First-principles data

| Crystal | Space group | Case | Functional | Remark | Result | observed |
|---|---|---|---|---|---|---|
| Ta2GaC MAX phase | P63/mmc | Sn on the Ga site (Sn_{Ga}), 1 in 8 | PBEsol | - | density of states within about 0.4 eV of the Fermi level 0.366 states/eV per atom | - |
| Hf3Rh2CuGaAl2(010) surface | Amm2 | 12.4 Å film | HSE06 | - | density of states within about 0.2 eV of the Fermi level 0.390 states/eV per atom | - |
| BaVF6(11-20) surface | R-3 | 3.7 Å film | WC | doubtful: it includes the strain energy of another functional's geometry | surface energy 0.3 J/m² | - |
| TiMn2Sb(110) surface | Fm-3m | 4.2 Å film | PBEsol | doubtful | mean distance to the nearest neighbour 2.436 Å; distance between the film's outermost nuclei 2.997 Å; shortest distance between two atoms 2.365 Å | - |
| ordered Sn0.1875Ge0.8125 | Cm | neutral Sn vacancy (V_{Sn}) (site 1 of 3), 48-atom cell, Sn-rich | LDA | doubtful: it includes the strain energy of another functional's geometry | formation energy 0.7 eV | - |
| PbSbO2I(100) surface | Cmcm | 11.5 Å film | revTPSS | doubtful: it includes the strain energy of another functional's geometry | surface energy 0.5 J/m² | - |
| Si4C | I41/amd | - | BEEF-vdW | - | density of states within about 0.2 eV of the Fermi level 0.089 states/eV per atom | - |
| In4Al4AsP5Sb2 | P1 | - | HSE06 | - | energy of mixing from In2Al2P3Sb and In2Al2As3Sb in the Cm structure 5.246 meV/atom; hole mass (harmonic mean over directions) 0.231 m_e | - |
| YbMn2Ge2 | I4/mmm | - | PBEsol | - | largest spin moment on one atom 2.009 μB | ordered moment = 3.03 μB (for Mn, at 10 K, by neutron diffraction, on a powder) |
| ordered SnS0.2Se0.8(100) surface | I4/mmm | 4.2 Å film | r2SCAN | - | surface energy 0.1 J/m² | - |
| Hf3VC4 | Pm-3m | - | r2SCAN+SOC | - | density of states within about 0.4 eV of the Fermi level 0.335 states/eV per atom | - |
| Ba2LaRuO6 | P-1 | Co substituting for Ru, 1 in 4 | r2SCAN | not the ground state | net spin moment of the cell 11 μB; largest spin moment on one atom 1.806 μB | - |
| Y3NiAlS7 | P63 | P on the S site (P_{S}) (site 3 of 3), 1 in 14 | PBEsol | doubtful: two programs disagree under PBEsol | net spin moment of the cell 2.943 μB | - |
| MgTi2O4 | I41/amd | Pb substituting for Ti, 1 in 8 | PBEsol | doubtful | substitution energy 5.3 eV | - |
| Ni8Cu | I4/mmm | - | SOGGA | - | density of states within about 0.4 eV of the Fermi level 1.526 states/eV per atom; spin polarisation near the Fermi level -62.01 %; largest spin moment on one atom 0.590 μB | - |
| hexagonal cesium trichlorovanadate(II) | - | (10-10) surface plane, 12.4 Å film | HSE06 | not the ground state | ionization potential 4.1 eV | - |
| TiPd | - | (010)-oriented film, about 11 Å thick (on the ordered crystal's own axes), with Ni for the outermost Pd | HISS | - | work function 4.0 eV | - |
| Nb2Te3(100) surface | C2/m | 12.4 Å film | v2-sregTM | - | work function 4.6 eV | - |
| B2Al8P2Sb7As | Pm | - | r2SCAN | - | formation energy -0.1 eV per atom | - |
| Ti5Se4 | I4/m | - | r2SCAN | - | volume 18 Å³ per atom | - |
| Ca2BiSbO6 | R-3 | - | HSE06 | - | calculated widest gap near the Fermi level 3.671 eV; calculated gap between filled and empty levels 3.671 eV | - |
| SrGa2Al(110) surface | Pnma | 9.1 Å film | r2SCAN+D3(BJ) | - | work function 3.5 eV | - |
| HfZr2Ni4Bi4 | Fmm2 | neutral Ni vacancy (V_{Ni}), 33-atom cell, from the pure elements | HSE06 | doubtful: it includes the strain energy of another functional's geometry | formation energy 1.4 eV | - |
| chalcopyrite cadmium germanium diarsenide | - | Au on the Ge site (Au_{Ge}), 1 in 8 | r2SCAN | - | substitution energy 1.7 eV | - |